Calculated properties

| formula | space group | case | method | remark | result | experimental value |
|---|---|---|---|---|---|---|
| Ca3SiO | Pnma | at 4.5 GPa | LC-ωPBE | - | computed energy band gap 4.48 eV | Ca3SiO (Pnma) at ambient pressure: band gap = 0.87 eV (powder, diffuse reflectance) |
| Ti10Mn8FeCo | I4/mmm, #139 | - | MACE-MPA-0 (machine-learned potential) | - | E_form -0.33 eV per atom | - |
| MnFe2Pd2Ni7 | Pmm2, #25 | ε_biax = -1.5% in the (001) plane | PBEsol | - | computed energy band gap 0.00 eV | - |
| L10 NiFe | P4/mmm, #123 | [100]–[001] shear strain: +2.25% | PBEsol | - | magnetic moment per atom 1.57 μB/atom | unstrained Fe0.5Ni0.5 (alloy, Fm-3m): saturation moment per atom = 1.65 μB (magnetisation) |
| Y3Co3In | Cmcm, #63 | - | PBEsol | doubtful: two programs disagree under PBEsol | magnetic moment per atom 0.11 μB/atom | - |
| AuTlI4 | C2/m, #12 | - | mTASK | doubtful | harmonic mean of the directional hole effective masses 1.776 mₑ | - |
| AlNiO3 | R3c | - | PBEsol | - | incompressibility 238 GPa | - |
| WNb3C2N2 | P3m1, #156 | - | PBEsol | - | lowest q = 0 optical phonon frequency ν_opt (minus sign if imaginary) 115.0 cm^-1 | - |
| Mo3Si2 | P4/mbm | - | HSE06 | - | computed energy band gap 0.00 eV | - |
| VTa8 | I4/mmm, #139 | - | PET-OMat-S (machine-learned potential) | - | incompressibility 186 GPa | - |
| ordered Mg0.125Zn0.875O | Cm, #8 | - | SevenNet-l3i5 (machine-learned potential) | - | V/N 12.4 A^3/atom | - |
| MgBeZn4S6 | Cm, #8 | - | GLLB-SC | - | electron effective mass 0.26 mₑ | - |
| Cu4Rh2NiAl7 | C2/m, #12 | at the lattice parameters of Ru4Rh2NiAl7 | r2SCAN | - | N(E) within ~0.4 eV of EF 0.280 states/eV per atom | - |
| ordered Hf2.5Ti0.5C2N | C2/m, #12 | - | PET-OMat-S (machine-learned potential) | - | V/N 11.9 A^3/atom | - |
| HgWO4 | I41/a | - | BEEF-vdW | - | E_form -1.51 eV per atom | HgWO4 (C2/c): formation enthalpy = -937 kJ/mol (298 K) |
| C8H12O4 | P-1, #2 | - | r2SCAN+D3(BJ) | doubtful | harmonic mean of the directional hole effective masses 2.445 mₑ | - |
| LaGa2 | P6/mmm | - | PBEsol | - | N(E) within ~0.2 eV of EF 0.575 states/eV per atom; mean magnitude of the group velocity on the Fermi surface 4.411 10⁵ m/s | - |
| CrRu3 | Pm-3m, #221 | uniaxial [001] strain of +0.8% | vdW-DF-cx | - | N(E) within ~0.2 eV of EF 1.069 states/eV per atom; mean magnitude of the group velocity on the Fermi surface 4.415 10⁵ m/s; total energy per atom referenced to zero strain 0.840 meV atom⁻¹; σ (uniaxial, tension positive) 2.304 GPa | - |
| CuMg5 | P4/mmm, #123 | - | SevenNet-0 (machine-learned potential) | - | lowest q = 0 optical phonon frequency ν_opt (minus sign if imaginary) 71.89 cm^-1 | - |
| RbCaH3 | Pm-3m, #221 | (001)-plane biaxial strain: +2.4%, cell clamped out of plane | r2SCAN | - | total energy per atom referenced to zero strain 3.708 meV atom⁻¹; direction-averaged in-plane stress σip (positive for tension) 1.418 GPa | - |
| TaRuW2Mo2 | I4/mmm, #139 | - | HSE06 | - | V/N 15.6 A^3/atom | - |
| Ta4C3P | R-3m, #166 | - | HSE06 | - | computed energy band gap 0.00 eV | - |
| CsRbK2Ca4Bi4 | I4mm | - | HSE06 | - | V/N 43.0 A^3/atom | - |
| ordered Cd2Sn0.5Si0.5O4 | P3m1, #156 | - | PBEsol | - | harmonic mean of the directional hole effective masses 1.419 mₑ | - |